{"formula": "Ga3AlPBi2As", "sg": "Pmm2", "xc": "r2SCAN", "volume [Å³ per atom]": 26.4}
{"formula": "SnCdAg2Te4", "sg": "I-42m, tetragonal", "xc": "PET-MAD-S 1.6+D3(BJ) (machine-learned potential)", "volume [Å³ per atom]": 33.4}
{"formula": "AlInCu2Se4", "sg": "I-42m, tetragonal", "xc": "LDA", "volume [Å³ per atom]": 22.0}
{"formula": "Al3NiNb2", "sg": "R-3m, rhombohedral", "xc": "r2SCAN+rVV10", "volume [Å³ per atom]": 14.7}
{"formula": "YScO3", "sg": "P2_1/m, monoclinic", "xc": "HSE06", "volume [Å³ per atom]": 14.2}
{"formula": "Hg2Ge2P3Bi", "sg": "C2, monoclinic", "xc": "HSE06", "volume [Å³ per atom]": 25.0}
{"formula": "BaGeF6", "sg": "R-3, rhombohedral", "lab value": "BaGeF6 (R-3m): volume 13.63 Å³/atom (diffraction)", "xc": "PET-MAD-S 1.6 (machine-learned potential)", "volume [Å³ per atom]": 15.0}
{"formula": "Sc6TaSbO2", "sg": "Fm-3m", "xc": "r2SCAN+rVV10", "volume [Å³ per atom]": 17.2}